DFT results

Crystal & Symmetry & Case & Method & Remark & Result & measured \\
\hline
In4Te2SeS & P3m1 & -0.5% uniaxial strain along [11-20] & PBE+D3 & - & E(ε) − E(0) 0.114 meV per atom; uniaxial stress (+ tensile, − compressive) -0.244 GPa & - \\
Al1 As1 Ga1 P1 & #26 & at 1.5 GPa & PBEsol & doubtful & ε(0) 12 & - \\
zincite (zinc(II) oxide) & - & - & PET-MAD-S 1.6 (machine-learned potential) & - & V/N 12 Å³ per atom & volume = 11.90 Å³/atom (293 K, diffraction) \\
BiRuAl2O6 & R3 & on the lattice of BiRuFe2O6 & PBE & - & total magnetic moment per atom 0.1 μ_B/atom & - \\
cobalt metal (Co) & #225 & - & PBE & - & C$_{12}$ 175.6 GPa; C$_{44}$ 148.1 GPa; maximum spin magnetic moment on a single atom 1.692 μB & C12 = 160 GPa (298 K), C44 = 92 GPa (298 K); Co (cubic close-packed (fcc), nanocrystalline, Fm-3m): ordered moment = 1.8 μB (film, 21.6 nm, for Co, 300 K, SQUID magnetometry) \\
SrAl4 & I4/mmm & +1.6% biaxial strain in the (100) plane, other dimensions held & r2SCAN & - & lowest zone-center optical phonon frequency (negative if imaginary) 66.41 cm⁻¹ & - \\
Cu2InGaO4 & P-3m1 & - & PBEsol & doubtful & C$_{44}$ 22.91 GPa; ν$_{VRH}$ 0.370; longitudinal wave velocity of the polycrystalline aggregate 5.801 km s⁻¹; transverse acoustic velocity v$_T$ in polycrystalline form 2.636 km s⁻¹; Θ$_D$ (elastic) 384.3 K; hole conductivity effective mass (directional harmonic mean) 2.886 m0 & - \\
Rb1 S2 Y1 & #166 & - & r2SCAN & - & theoretical bandgap 2.7 eV & Rb1 S2 Y1 (R-3m): band gap = 4.04 eV (doped, band edge in photoluminescence excitation) \\
Mn1 Se3 Sn1 & #146 & - & PBEsol & - & total magnetic moment per atom 0.7 μ_B/atom & - \\
Li2 Nb1 Se6 V1 & #83 & - & PET-OMat-S (machine-learned potential) & - & lowest zone-center optical phonon frequency (negative if imaginary) -151.0 cm⁻¹ & - \\
H6 La1 Nd1 & #166 & -2% uniaxial strain along [11-20] & PET-OMat-S (machine-learned potential) & - & V/N 10 Å³ per atom & - \\
Pb6 S5 Se1 & #164 & - & PBE & doubtful & CBM effective mass 0.15 m0 & - \\